{"compound": "YScAlN₃", "space_group": "P3m1", "method": "PBEsol", "Voigt–Reuss–Hill shear modulus [GPa]": 122.8, "E_Hill [GPa]": 306.6, "elastic stiffness coefficient c11 [GPa]": 371.9, "elastic stiffness coefficient c12 [GPa]": 131.2, "elastic stiffness coefficient c13 [GPa]": 97.88}
{"compound": "LiYPCl", "space_group": "R3m", "system": "(0001) biaxial strain, ε = +1.5%", "method": "r²SCAN+rVV10", "m_e* [m_e]": 0.84}
{"compound": "Ba₂FeWO₆", "space_group": "Fm-3m", "method": "LAK", "net magnetic moment μ [Bohr magnetons per atom]": 0.40}
{"compound": "ordered InP₀.₅Sb₀.₅", "space_group": "P3m1", "method": "MACE-MPA-0 (machine-learned potential)", "bulk modulus K [GPa]": 50}
{"compound": "PtCu₃Al₄", "space_group": "P4/mmm", "system": "(001) biaxial strain, ε = +1.5%", "method": "PET-MAD-S 1.6 (machine-learned potential)", "strain energy [meV per atom]": 1.991, "direction-averaged in-plane stress σ_ip (positive for tension) [GPa]": 1.648}
{"compound": "Hf₃Zr₂CN₄", "space_group": "R3m", "method": "WC", "remark": "doubtful", "electronic density of states near the Fermi level (within about 0.2 eV) [states/eV per atom]": 0.318}
{"compound": "ordered SnZr₀.₅Ti₀.₅O₃", "space_group": "I4mm", "method": "MS2", "m_e* [m_e]": 0.31}
{"compound": "PbSi₃C₂Ge₂", "space_group": "P3m1", "method": "PET-OMAD-S (machine-learned potential)", "average volume per atom [Å³ per atom]": 16.2}
{"compound": "ordered Zr₀.₅Ti₀.₅S₂", "space_group": "I-4m2", "system": "(110) biaxial strain, ε = -1%", "method": "PBEsol", "strain energy [meV per atom]": 1.149, "direction-averaged in-plane stress σ_ip (positive for tension) [GPa]": -0.760}
{"compound": "NbWMoSi₆", "space_group": "Fmm2", "system": "(001)-plane biaxial strain: +2.4%, cell clamped out of plane", "method": "r2SCAN", "electronic density of states near the Fermi level (within about 0.2 eV) [states/eV per atom]": 0.289, "direction-averaged in-plane stress σ_ip (positive for tension) [GPa]": 11.91}
{"compound": "Ta2O5", "space_group": "Cmmm", "method": "PBE", "hole effective mass (harmonic mean over directions) [m_e]": 2.152}
{"compound": "InGa3As3Sb", "space_group": "Cm", "method": "CHGNet 0.3.0 (machine-learned potential)", "average volume per atom [Å³ per atom]": 26.6}
{"compound": "ScPb₂TaO₆", "space_group": "Pmm2", "method": "PBE", "m_e* [m_e]": 0.35}
{"compound": "YNbO₄", "space_group": "P-4m2", "lab value": "YNbO4 (C2/c): band gap = 4.4 eV (transmittance)", "method": "HSE03", "calculated minimum vertical band gap [eV]": 3.140}
{"compound": "TiSnS₄", "space_group": "P-3m1", "system": "(0001) biaxial strain, ε = +0.8%", "method": "PBE+D3(BJ)", "unit-cell parameter a [Å]": 3.559, "unit-cell parameter c [Å]": 11.29, "density [g/cc]": 3.952, "average nearest-neighbor distance [Å]": 2.505, "shortest Ti–X distance (X in the first shell) [Å]": 2.456, "distance from titanium to the furthest atom in its first coordination sphere [Å]": 2.456}
{"compound": "MgZn4O5", "space_group": "R3m", "system": "-0.75% biaxial strain in the (0001) plane", "method": "PBE", "strain energy [meV per atom]": 1.413, "direction-averaged in-plane stress σ_ip (positive for tension) [GPa]": -1.829}
{"compound": "TiPtSi", "space_group": "Pnma", "system": "+1.6% biaxial strain in the (001) plane, other dimensions held", "method": "PET-OMAD-S (machine-learned potential)", "remark": "without LO-TO splitting", "highest optical phonon frequency at Γ [1/cm]": 405}
{"compound": "Ti4Si3Ge", "space_group": "Cmmm", "system": "+2.4% shear strain between [010] and [001]", "method": "LDA", "electronic density of states near the Fermi level (within about 0.2 eV) [states/eV per atom]": 0.559, "strain energy [meV per atom]": -0.237, "shear component of the stress tensor [GPa]": -0.166}
{"compound": "SnSi7", "space_group": "R3", "system": "at 6 GPa", "method": "LDA", "average volume per atom [Å³ per atom]": 17.6}
{"compound": "SnGe₃HfSiN₈", "space_group": "Pm", "system": "+1.5% strain applied along the [100] axis", "method": "PBE", "m_e* [m_e]": 0.27}
{"compound": "Fe₆AlPN₂", "space_group": "I-42m", "method": "PBEsol", "average volume per atom [Å³ per atom]": 9.8}
{"compound": "anatase-type ZrO₂", "space_group": "I4₁/amd", "system": "(110) biaxial strain, ε = -1%", "method": "PBE", "m_e* [m_e]": 0.61}
{"compound": "CaZnGe₂O₆", "space_group": "P4/mmm", "system": "lattice parameters set to CaZnTi₂O₆ values", "method": "PBEsol", "remark": "doubtful: the gap is so narrow that the bands may be crossed or inverted", "calculated VBM–CBM gap [eV]": 0.02}
{"compound": "ordered Sc₀.₈Al₀.₂N", "space_group": "I4/mmm", "system": "at 2.5 GPa", "method": "r2SCAN", "remark": "without LO-TO splitting", "highest optical phonon frequency at Γ [1/cm]": 800}
{"compound": "AlOCl", "space_group": "Pmmn", "method": "PBE+D3(BJ)", "calculated VBM–CBM gap [eV]": 5.78}
{"compound": "GeSi₂N₄", "space_group": "P2₁/m", "system": "at 15 GPa", "method": "rSCAN", "hole effective mass (harmonic mean over directions) [m_e]": 1.108}
{"compound": "AlInO3", "space_group": "R3c", "method": "PBEsol", "elastic stiffness coefficient c13 [GPa]": 92.35, "elastic stiffness coefficient c33 [GPa]": 251.0, "elastic stiffness coefficient c44 [GPa]": 93.61}
{"compound": "La2FeCoSi2", "space_group": "P-4m2", "system": "-2.25% biaxial strain in the (001) plane", "method": "PBEsol", "remark": "doubtful: the average over energy may be far from the value at the Fermi level itself, and can even change the other way", "electronic density of states near the Fermi level (within about 0.2 eV) [states/eV per atom]": 0.504}
{"compound": "ordered Ta₀.₅Nb₀.₅P", "space_group": "Pmm2", "system": "ordered Pmm2 structure with 12% unlike-atom pairs", "method": "RPBE", "remark": "doubtful: it includes the strain energy of another functional's geometry", "enthalpy of formation [eV atom⁻¹]": -0.92}
{"compound": "GaAl₂As₃", "space_group": "Imm2", "system": "at 3 GPa", "method": "LDA", "calculated minimum vertical band gap [eV]": 1.616}
{"compound": "beta-GeTe", "lab value": "volume = 27.27 Å³/atom (diffraction)", "method": "LAK", "average volume per atom [Å³ per atom]": 28.4}
{"compound": "Ba₂FeTaO₆", "space_group": "P4/mmm", "system": "ε = +2.4% along [100], all other strain components zero", "method": "PBE", "remark": "not the ground state", "electronic density of states near the Fermi level (within about 0.2 eV) [states/eV per atom]": 0.231, "spin polarisation near the Fermi level [%]": -60.14, "maximum local spin moment [μ_B]": 3.615, "strain energy [meV per atom]": 6.263, "axial stress under uniaxial loading (tensile positive) [GPa]": 6.212}